Simulation summary

- hexagonal KGeP [P6$_3$mc, #186]: TASK directionally averaged hole effective mass (harmonic mean) 0.701 m_e
- tetragonal Ga$_4$BAs$_5$ [I$\bar{4}$m2, #119], +1% uniaxial strain along [100]: hybrid DFT (HSE06) calculated bandgap energy 1.13 eV
- tetragonal YC2 [I4/mmm], -2% uniaxial strain along [110]: DFT (r2SCAN) mean lateral strain ε$_{lat}$ 0.274 %
- tetragonal Hf-Ta-Ir-Zn compound HfTaIr$_4$Zn$_2$ [P4/mmm, #123]: PET-OMat-S (machine-learned potential) K$_0$ 220 GPa
- trigonal Ba-Sr-Cd compound Ba$_2$SrCd$_2$ [P$\bar{3}$m1, #164]: DFT-PBEsol second-order elastic constant C$_{33}$ 28.91 GPa, second-order elastic constant C$_{44}$ 11.13 GPa, directionally averaged bare plasma frequency 2.911 eV, basal-plane Drude plasma energy ħω_p 2.726 eV, Drude plasma frequency for light polarized along c 3.250 eV, orientation-averaged ρλ product 20.11 10⁻¹⁶ Ω m²
- NaBa2SbO [P4/mmm]: MACE-MPA-0 (machine-learned potential) (remark: without LO-TO splitting) highest optical phonon frequency at Γ 208 cm⁻¹
- rhombohedral zirconium oxide (Zr$_3$O) [R$\bar{3}$c, #167]: hybrid DFT (HSE06) calculated bandgap energy 0.00 eV
- tetragonal silver(II) oxide [P4$_2$/mmc, #131]: DFT-PBEsol unit cell dimension a 3.230 angstrom, length of lattice vector c 5.477 angstrom, volumetric mass density 7.199 g/cc, mean nearest-neighbor separation 2.117 angstrom; vs measured: AgO (P21/c): density 7.48 g/cm³
- orthorhombic rubidium gold bromide (Rb$_4$AuBr$_3$) [Cmmm, #65]: TPSS calculated bandgap energy 3.65 eV
- trigonal TiSi$_2$S$_6$ [P$\bar{3}$1m, #162]: DFT-PBEsol density of states within about 0.2 eV of the Fermi energy 0.139 states/eV per atom, G$_{VRH}$ 62.39 GPa, Hill Young's modulus E$_H$ 157.1 GPa, second-order elastic constant C$_{11}$ 200.1 GPa, second-order elastic constant C$_{12}$ 75.70 GPa, second-order elastic constant C$_{13}$ 71.53 GPa
- γ-H$_4$NBr [P4/nmm, #129]: HSE06+BSE ground-state direct-exciton binding energy 0.573 eV, spectral position of the lowest-energy bright exciton 5.104 eV, index of refraction n at a wavelength of 589 nm accounting for electron-hole attraction 1.863; vs measured: H4NBr (B2, Pm-3m): refractive index 1.7108 (at 589 nm)
- hexagonal niobium gallium carbide (Nb$_3$GaC$_2$) [P6$_3$/mmc, #194]: DFT-PBEsol volume 13.1 A^3/atom
- triclinic TiGe$_3$N$_4$O$_2$ [P1, #1]: DFT-PBEsol formation energy from the elements -0.91 eV per atom
- SiO2 [Ibam], -3.6% uniaxial strain along [100]: PET-OMAD-S (machine-learned potential) volume 12.8 A^3/atom; vs measured: unstrained SiO2 (P3221): volume 12.56 Å³/atom (298 K, diffraction)
- WSnS4 [P-6m2]: HSE06+D3(BJ) formation energy from the elements -0.54 eV per atom
- monoclinic La$_4$S$_2$TeSeH$_4$ [C2/m, #12]: r2SCAN+D3(BJ)-ATM (remark: without LO-TO splitting) highest optical phonon frequency at Γ 1076 cm⁻¹
- Mn3Sn2Al [Cmmm]: DFT-PBEsol (remark: not the ground state) lowest Γ-point phonon frequency excluding acoustic modes (imaginary reported as negative) 109.8 cm⁻¹
- TaIr5 [Cmmm], +1.5% biaxial strain in the (001) plane: DFT (r2SCAN) unit cell dimension a 3.941 angstrom, unit cell dimension b 11.82 angstrom, length of lattice vector c 3.843 angstrom, volumetric mass density 21.18 g/cc, mean nearest-neighbor separation 2.729 angstrom, shortest bond length from Ta to its first coordination sphere 2.745 angstrom
- tetragonal beryllium zinc lead telluride (BeZn$_2$PbTe$_4$) [P$\bar{4}$2m, #111]: PET-OMat-S (machine-learned potential) formation energy from the elements -0.28 eV per atom
- rhombohedral ScGeSbSe$_4$ [R3m, #160]: DFT (LDA) (remark: doubtful: it includes the strain energy of another functional's geometry) formation energy from the elements -0.72 eV per atom
- orthorhombic LiGaSeS [I2$_1$2$_1$2$_1$, #24]: r2SCAN+rVV10 (remark: doubtful: it includes the strain energy of another functional's geometry) formation energy from the elements -1.14 eV per atom
- monoclinic Sr$_3$Ca$_3$CoCu$_2$Al$_3$ [Cm, #8]: DFT-PBEsol density of states within about 0.4 eV of the Fermi energy 0.891 states/eV per atom, G$_{VRH}$ 6.20 GPa, Hill Young's modulus E$_H$ 17.16 GPa, maximum zone-centre vibrational frequency of the computational cell 305.6 cm⁻¹, mixing energy relative to SrCaCuAl and SrCaCoAl in the R3m structure -0.296 meV/atom, Poisson's ratio (Hill) 0.384
- L12 PtAu3 [Pm-3m]: DFT-PBEsol volume 16.5 A^3/atom
- hexagonal Sc-Mn-Pb compound ScMnPb [P6$_3$/mmc, #194]: PBEsol+SOC calculated bandgap energy 0.00 eV
- tetragonal GaAl$_4$N$_2$P$_3$ [I$\bar{4}$m2, #119], -1.2% biaxial strain in the (001) plane: DFT-PBEsol lowest Γ-point phonon frequency excluding acoustic modes (imaginary reported as negative) 82.19 cm⁻¹
- tetragonal Ti-Nb-Co-Pd compound Ti$_6$Nb$_4$CoPd [I4/mmm, #139]: hybrid DFT (HSE06) volume 16.3 A^3/atom
- Cs3NbSe3Te [R3m]: DFT (r2SCAN) directionally averaged hole effective mass (harmonic mean) 1.794 m_e, maximum zone-centre vibrational frequency of the computational cell 316.9 cm⁻¹
- cubic yttrium carbide (Y$_4$C$_3$) [I$\bar{4}$3d, #220]: SevenNet-l3i5 (machine-learned potential) G$_{VRH}$ 34.92 GPa, Hill Young's modulus E$_H$ 93.84 GPa, second-order elastic constant C$_{11}$ 148.4 GPa, second-order elastic constant C$_{12}$ 75.86 GPa, second-order elastic constant C$_{44}$ 34.05 GPa, Poisson's ratio (Hill) 0.344
- tetragonal ordered GaP$_{0.75}$Sb$_{0.25}$ [I$\bar{4}$2m, #121]: BEEF-vdW formation energy from the elements -0.32 eV per atom
- orthorhombic silver aluminum sulfide [Pna2$_1$, #33]: DFT-PBEsol lowest Γ-point phonon frequency excluding acoustic modes (imaginary reported as negative) 37.97 cm⁻¹, mean clamped-ion dielectric constant 6.091, direction-averaged n(0) 2.468; vs measured: AgAlS2 (chalcopyrite, I-42d): refractive index 2.3
- hexagonal Ru$_2$W$_3$C$_2$N$_3$ [P$\bar{6}$m2, #187]: DFT-PBEsol (remark: without LO-TO splitting) highest optical phonon frequency at Γ 631 cm⁻¹
- monoclinic strontium gold oxide (SrAuO$_2$) [C2/m, #12]: DFT (LDA) formation energy from the elements -1.75 eV per atom